Compound; Space group; System; Functional; Remark; Result; measured
Th3Ge2; P4/mbm, No. 127; biaxially strained by -2.25% in the (001) plane; DFT-r2SCAN; -; "electronic DOS in a window of about ±0.2 eV centered on the Fermi energy 0.836 states/eV per atom; E(ε) − E(0) 12.57 meV atom⁻¹; direction-averaged in-plane stress σ_ip (positive for tension) -3.351 GPa"; -
MnCoPd3Fe3; Pmm2; -; DFT-PBE; -; "electronic DOS in a window of about ±0.2 eV centered on the Fermi energy 0.900 states/eV per atom; spin polarization P close to the Fermi level -66.54 %; maximum spin magnetic moment on a single atom 3.653 Bohr magnetons"; -
Hf2SSe2Te; -; sheet, isotropic in-plane strain of -0.8%; DFT-PBEsol; -; "E(ε) − E(0) 1.333 meV atom⁻¹; mean in-plane stress (σ_xx + σ_yy)/2 (negative in compression) -0.598 N/m"; -
Ba2AsVO6; P4/mmm, No. 123; -; PET-OMat-S (machine-learned potential); -; "G_VRH 88.93 GPa; E_VRH 217.0 GPa; elastic stiffness constant C11 244.9 GPa; elastic stiffness constant C12 93.25 GPa; elastic stiffness constant C13 71.03 GPa; elastic stiffness constant C33 209.1 GPa"; -
BaErNi2O5; P4/mmm, No. 123; -; PBE+U; -; E_f -2.3 eV per atom; -
Ti2AgCu3; P3m1, No. 156; -; SevenNet-0 (machine-learned potential); -; E_f 0.1 eV per atom; -
LaScAl2O6; I-42m, No. 121; -; SevenNet-0 (machine-learned potential); -; cell volume per atom 10 Å³ per atom; -
ordered CdTe0.25Se0.75; P-43m, No. 215; constrained to the Hg4TeSe3 lattice; PBEsol+D3; -; "VRH Poisson's ratio 0.390; polycrystalline longitudinal elastic wave velocity v_l 3.396 km s⁻¹; polycrystalline transverse sound velocity 1.444 km s⁻¹; elastic-constant Debye temperature T_D 157.3 K"; -
Al5InAs3P3; P1, No. 1; +3.6% [100] uniaxial strain, lateral dimensions fixed; PBE0@PBE; -; computed direct band gap 2.995 eV; -
B6AsSb5; P3m1, No. 156; -; DFT (LDA); -; E_f 0.3 eV per atom; -
tetragonal MoO2; -; -; DFT-PBE; -; cell volume per atom 12 Å³ per atom; volume 11.02 Å³/atom (diffraction)
B2 NiSi; Pm-3m, No. 221; -; DFT-PBE; -; "mass per unit volume 6.289 g/cm^3; nearest-neighbor distance averaged over all atoms 2.460 Å; cell length a 2.840 Å; average Si-site bond length (8 nearest neighbors) 2.460 Å"; NiSi (Pnma): density 5.927 g/cm³ (X-ray)
GeSi3C3Sn; P3m1; +1.5% biaxial strain in the (10-10) plane; DFT-PBEsol; -; "electronic DOS in a window of about ±0.2 eV centered on the Fermi energy 0.157 states/eV per atom; E(ε) − E(0) 5.799 meV atom⁻¹; direction-averaged in-plane stress σ_ip (positive for tension) 4.515 GPa"; -
Sn3GeSi2N8; Pm, No. 6; -; DFT-PBE; -; CBM effective mass 0.24 m0; -
HfGa; P-6m2, No. 187; -; PET-OMat-S (machine-learned potential); -; cell volume per atom 19 Å³ per atom; HfGa (Pbcm): volume 18.35 Å³/atom (diffraction)
Mn2FeNi; P4/mmm; -0.75% uniaxial strain along [110]; MEAM (force field); -; "E(ε) − E(0) 0.308 meV atom⁻¹; uniaxial normal stress (compression negative) -1.073 GPa"; -
beta-HgS; F-43m, No. 216; constrained to the CdS lattice; DFT-PBEsol; -; "G_VRH 14.00 GPa; E_VRH 39.35 GPa; elastic stiffness constant C11 78.56 GPa; elastic stiffness constant C12 64.65 GPa; elastic stiffness constant C44 22.30 GPa; VRH Poisson's ratio 0.405"; "unstrained HgS (cubic, F-43m): C12 62.2 GPa; unstrained HgS (β, F-43m): C11 81.3 GPa (300 K), C44 26.4 GPa (300 K)"
Ta3SnS6; P63/mcm; -; DFT-PBE; -; cell volume per atom 21 Å³ per atom; -
HfTiSe4; P-4m2; -; MACE-MPA-0 (machine-learned potential); -; wavenumber of the lowest-lying optical phonon at the Brillouin zone centre (negative if imaginary) -53.59 1/cm; -
BaSrHf2O6; Imm2; at 20 GPa; vdW-DF-C09; -; computed electronic band gap 4.0 eV; -
ordered Zr0.5Hf0.5O2; Pnc2, No. 30; -; SevenNet-0 (machine-learned potential); -; E_f -3.5 eV per atom; -
PbSbAsO6; P312, No. 149; +2.4% biaxial strain in (0001), no Poisson relaxation; DFT-PBE; -; computed direct band gap 2.029 eV; -
Hf2Zr2C3N; R-3m, No. 166; -; PET-MAD-S 1.6 (machine-learned potential); -; wavenumber of the lowest-lying optical phonon at the Brillouin zone centre (negative if imaginary) 80.46 1/cm; -
Mn2ZrTiO6; R3, No. 146; biaxially strained by +3.6% in the (0001) plane; DFT-PBEsol; not the ground state; "maximum spin magnetic moment on a single atom 4.029 Bohr magnetons; direction-averaged in-plane stress σ_ip (positive for tension) 10.23 GPa"; -